Computed values

formula & space group & system & theory & result & observed \\
\hline
MoTa3Nb2C3 & No. 156 & - & LDA & V/N 13.2 Å^3/atom & - \\
LuHBr2 & No. 194 & - & r²SCAN+rVV10 & V/N 20.9 Å^3/atom & - \\
NbFeCoSi & No. 216 & - & r2SCAN & elastic stiffness constant C12 186.4 GPa; elastic stiffness constant C44 111.9 GPa; highest spin moment of any atom 1.250 μ_B; Poisson's ratio νH in the Hill approximation 0.324; isotropic aggregate VP 6.750 km/s; shear sound speed (polycrystalline) 3.446 km/s & - \\
LuYO4 & Cm & - & r2SCAN & ΔHf -3.27 eV per atom & - \\
D022 NbNi3 & - & uniaxial strain ∥ [110]: +0.5% & PBEsol & V/N 11.9 Å^3/atom & unstrained NbNi3 (I4/mmm): volume 12.14 Å³/atom (diffraction) \\
L10 VIr & No. 123 & - & LDA & lowest zone-center optical phonon frequency (negative if imaginary) 181.2 1/cm & - \\
MgTaCu2 & No. 123 & - & LDA & ΔHf 0.04 eV per atom & - \\
As2SSe2 & No. 166 & +3% equibiaxial strain in (0001), other strain components zero & LDA & lowest zone-center optical phonon frequency (negative if imaginary) 60.27 1/cm & - \\
InGa2P2As & No. 119 & at p = 1 GPa & HSE12 & theoretical Eg^dir 1.964 eV & - \\
HfNbAsP & No. 187 & - & r2SCAN & theoretical density 8.743 g/cm³; average nearest-neighbour interatomic distance 2.558 Å; lattice parameter a 3.689 Å; unit cell dimension c 12.16 Å; mean bond length between the Nb site and its 6 nearest neighbours 2.600 Å & - \\
TiSnS3Se & No. 6 & at p = 2 GPa & LDA & theoretical electronic band gap 0.00 eV & - \\
BaRh2Zn3 & No. 191 & - & HSE06 & V/N 19.2 Å^3/atom & - \\
CaB2C2 & I4/mcm & - & PET-OMAD-S (machine-learned potential) & ΔHf -0.36 eV per atom & - \\
Mg2Sn2P3As & No. 5 & (001) biaxial strain, ε = +1.5% & PBEsol & strain energy 3.125 meV/atom; mean in-plane stress σ∥ (positive = tensile) 1.301 GPa & - \\
La4Pb3GeO4 & I4mm & - & GAM & V/N 25.0 Å^3/atom & - \\
BaTiN2 & No. 122 & - & PET-MAD-S 1.6 (machine-learned potential) & ΔHf -1.50 eV per atom & - \\